Simulation summary

1. TeSbI (P3m1): LDA volume 34.5 Å³/atom; vs experimental value: TeSbI (C2/m): volume 34.63 Å³/atom (diffraction)
2. ZnGeSe2 (P3m1): r²SCAN+rVV10 volume 23.2 Å³/atom
3. ordered Si0.5Ge0.125Sn0.375 (Pmm2), +1.6% biaxial strain in the (010) plane: MACE-MPA-0 (machine-learned potential) volume 26.3 Å³/atom
4. Pt2Al (Fm-3m): HISS volume 15.8 Å³/atom
5. Ga2Se3 (Cmc21): MACE-MPA-0+D3(BJ) (machine-learned potential) volume 23.2 Å³/atom; vs experimental value: Ga2Se3 (Cc): volume 24.56 Å³/atom (diffraction)
6. ZrMoNi2Ge4 (P4mm): r²SCAN+rVV10 volume 15.0 Å³/atom
7. Y3AgZn2 (P-3m1): LDA volume 21.5 Å³/atom
8. Ru2CuAl6 (P-3m1): r²SCAN+SOC volume 16.3 Å³/atom
9. Ge3N4 (P31c), -1.2% uniaxial strain along [11-20]: PBEsol volume 12.4 Å³/atom
10. GaAl4As3Bi2 (R3m): PET-OMAD-S (machine-learned potential) volume 26.1 Å³/atom
11. Ba2HfTaO6 (Fm-3m): r²SCAN volume 14.1 Å³/atom
12. RbMgBiCl6 (P312): PET-OMAD-S (machine-learned potential) volume 31.7 Å³/atom
13. Ag4CuAu3Sb4 (I-42m): PBEsol volume 20.1 Å³/atom
14. Zr3ZnIn2 (P4/mmm): PBEsol volume 20.1 Å³/atom
15. ScAlN2 (P3m1), +2% biaxial strain in the (11-20) plane: r²SCAN volume 12.7 Å³/atom
16. MgTiCuZn (F-43m), at 15 GPa: PBEsol volume 13.2 Å³/atom
17. dolomite-type SrMgC2O6, +2% biaxial strain in the (0001) plane: PBEsol volume 11.6 Å³/atom
18. SbFeO3 (Pm): HSE06 (remark: not the ground state) volume 13.6 Å³/atom
19. NaMgAsO4 (I-4), at 10 GPa: MACE-MPA-0 (machine-learned potential) volume 13.2 Å³/atom
20. Cs2CaH4 (I4/mmm): PBEsol volume 22.3 Å³/atom
21. LuCuO2 (P63/mmc): r²SCAN volume 14.5 Å³/atom
22. AgZr2Al (P4/mmm): BEEF-vdW volume 19.7 Å³/atom
23. Rh3PtGa2 (P2/m), +3% biaxial strain in the (001) plane: MACE-MPA-0 (machine-learned potential) volume 14.8 Å³/atom
24. CaTe (P63/mmc), +1.5% uniaxial strain along [1-100]: vdW-DF3-opt1 volume 31.9 Å³/atom; vs experimental value: unstrained CaTe (Fm-3m): volume 31.93 Å³/atom (diffraction)
25. La2NiPd (P4/mmm): mBEEF volume 23.0 Å³/atom
26. Ba4Sr2Te5S (Cm): PET-OMat-S (machine-learned potential) volume 40.4 Å³/atom
27. LiSrP (P-6m2): r²SCAN volume 22.5 Å³/atom
28. thortveitite (Sc2Si2O7) (C2/m), -3% biaxial strain in the (100) plane: rigid-ion Morse (force field) volume 11.2 Å³/atom; vs experimental value: unstrained Sc2Si2O7 (C2/m): volume 11.47 Å³/atom (diffraction)
29. AuSnBi (F-43m): OFR2 volume 26.5 Å³/atom
30. ordered CaCuP0.5As0.5 (P-6m2), -0.8% uniaxial strain along [1-100]: PBEsol volume 18.5 Å³/atom
31. AuAg2Zn (P4/mmm): HSE06 volume 16.8 Å³/atom
32. Ba2LuBiO6 (Fm-3m): HSE06 volume 15.5 Å³/atom